Calculated properties

r²SCAN run on PtBiSb in P213, (110) surface finished: work function φ = 4.42 eV
phonons alone in r2SCAN, at 300 K run on ScTi2N3 in P-3m1, spin-orbit: if heavy finished: phonon-limited electrical resistivity at 300 K = 27.21 uOhm cm, conduction-electron mean free path at 300 K calculated with r2SCAN plus any correction for spin-orbit interaction = 4.8 nm
r2SCAN+U run on Mg2Ge3O8 in P63mc finished: net magnetization = 0.00 Bohr magnetons per atom
r²SCAN run on Pd2Ag2Zn in I4/mmm finished: net magnetization = 0.00 Bohr magnetons per atom
HSE06 run on SrMg3SiN4 in Cm finished: mean atomic volume = 12.5 A^3/atom; vs measured: SrMg3SiN4 (I41/a): volume = 12.40 Å³/atom (293 K, diffraction)
r2SCAN+rVV10 run on CaGeSe2 in R-3m, (0001) surface (remark: may be polar) finished: surface energy γ = 1.74 J m-2
r²SCAN run on Ba2SrSeO6 in Fm-3m finished: shear elastic modulus = 60 GPa, tensile modulus = 154 GPa
r2SCAN, Reuss's bound at 300 K run on CdCN2 in R-3m finished: r2SCAN Reuss-averaged bulk modulus at 300 K = 86.3 GPa
r²SCAN run on AlSiP3 in Pnma, (001) surface finished: ionization energy = 5.33 eV
r²SCAN run on Ga4As3P in P-43m finished: r2SCAN-BTE phonon thermal conductivity at 300 K, maximised over all directions = 38.24 W m-1 K-1
r²SCAN run on hexagonal Fe3Sn, temperature: 300 finished: four-phonon scattering rate of heat-carrying phonons normalized to their total rate at 300 K (Boltzmann equation, r2SCAN functional) = 6.7 %, r2SCAN BTE mean free path Λ50 at 50% thermal conductivity accumulation at 300 K = 11.0 nm
HSE06 run on ZnAlON in Pmc21 finished: net magnetization = 0.00 Bohr magnetons per atom
r²SCAN run on Fe8Si in I4/mmm finished: net magnetization = 2.29 Bohr magnetons per atom
r2SCAN+rVV10 run on Mg3TeSe2 in Cmc21, (110) surface finished: surface energy γ = 0.52 J m-2
r²SCAN run on Ho2ZnSb4 in P-4m2 finished: ΔHf = -0.76 eV atom⁻¹
PBEsol run on Mg2VRh5B2 in P4/mbm finished: mean atomic volume = 12.5 A^3/atom